First-principles data

According to SevenNet-l3i5 (machine-learned potential), GaAlAsSb (space group P3m1) has a bulk modulus B0 of 54 GPa.
At the PET-OMat-S (machine-learned potential) level, ordered NiGe0.5Si0.5 (space group Pmc2_1) shows a bulk modulus B0 of 148 GPa.
According to DFT (PBE), EuO (space group Fm-3m) has a bulk modulus B0 of 97 GPa. Measurements on it find a bulk modulus of 118 GPa (high-pressure compression).
At the PET-MAD-S 1.6 (machine-learned potential) level, Pd2TeS3 (space group Pc) (remark: doubtful: it relaxed to a cell whose proportions differ from the given one's by over 8%) shows a bulk modulus B0 of 38 GPa.
According to SevenNet-l3i5 (machine-learned potential), ordered W0.5Mo0.5Ge0.5Si1.5 (space group Amm2) has a bulk modulus B0 of 214 GPa.
According to SevenNet-l3i5 (machine-learned potential), ordered In0.8Ga0.2As (space group R3m) has a bulk modulus B0 of 50 GPa.
At the r2SCAN+D3(BJ) level, tiemannite (HgSe) shows a bulk modulus B0 of 52 GPa. As measured, it has a bulk modulus of 51.6 GPa (zinc blende, high-pressure elastic constant measurement).
At the DFT (PBE) level, L10 PdPt (space group P4/mmm) shows a bulk modulus B0 of 210 GPa.
According to MACE-MPA-0 (machine-learned potential), ordered In0.75Ga0.25Sb (space group Amm2) has a bulk modulus B0 of 43 GPa.
At the PET-OMat-S (machine-learned potential) level, GaMn2CrN (space group Pmm2) shows a bulk modulus B0 of 151 GPa.
At the MACE-MPA-0+D3(BJ) (machine-learned potential) level, ZrSiN2O (space group Cc) shows a bulk modulus B0 of 119 GPa.
According to DFT (r2SCAN), Bi4O4TeSe (space group Cmmm) has a bulk modulus B0 of 83 GPa.
According to DFT (PBE), ordered MgTe0.25S0.25Se0.5 (space group I-42m) has a bulk modulus B0 of 42 GPa.
According to PET-MAD-S 1.6 (machine-learned potential), ordered PbS0.8Se0.2 (space group R-3m) has a bulk modulus B0 of 55 GPa.
At the DFT (r2SCAN) level, ordered Sc0.5Ga0.25Al0.25N (space group Cm) shows a bulk modulus B0 of 218 GPa.
At the DFT (LDA) level, ZrTiPTe2 (space group R3m) shows a bulk modulus B0 of 54 GPa.
According to DFT (PBEsol), L12 PdNi3 has a bulk modulus B0 of 219 GPa.
At the PET-OMat-S+D3(BJ) (machine-learned potential) level, ordered In0.75Ga0.25Se (space group Pm) shows a bulk modulus B0 of 27 GPa.
At the PBE+D3(BJ) level, Pb3SnO4 (space group I4mm) shows a bulk modulus B0 of 33 GPa.
According to PET-OMat-S (machine-learned potential), Ru2TeSe3 (space group P21) has a bulk modulus B0 of 131 GPa.
At the PET-MAD-S 1.6 (machine-learned potential) level, MoWSO3 (space group Amm2) shows a bulk modulus B0 of 193 GPa.
At the Stillinger-Weber (force field) level, Cd3HgZn4Se8 (space group R3m) shows a bulk modulus B0 of 60 GPa.
According to SevenNet-l3i5 (machine-learned potential), AlN (space group F-43m) has a bulk modulus B0 of 205 GPa. In experiments on AlN (wurtzite, P63mc), the bulk modulus is 220 GPa.
At the PET-OMAD-S (machine-learned potential) level, Pb3Sn (space group P3m1) shows a bulk modulus B0 of 31 GPa.